Q: What does r2SCAN+U give for La3FeAl2O9 [P-3c1]?
A: The magnetic moment is 0.00 μB/atom.

Task: estimate the r2SCAN+U result for Fe2Ti2O7 [Cm].
Answer: volume 13.7 Å³/atom

As measured, NaSbF6 (Fm-3m) has a volume of 17.13 Å³/atom (diffraction).
Q: What does AFQMC on the volume (with the RPA's size correction) give for sodium hexafluoroantimonate(V) [Fm-3m]?
A: The volume by AFQMC is 17.72 Å³ per atom, the correction by AFQMC to the volume is -1.5 % and the bulk modulus by AFQMC is 29 GPa.

Q: What does r2SCAN meta-GGA give for sodium tetrahydrogallate [P21/c]?
A: The density is 2.65 g/cm³, the energy above competing phases is 151 meV/atom and the cohesive energy is 2.22 eV/atom.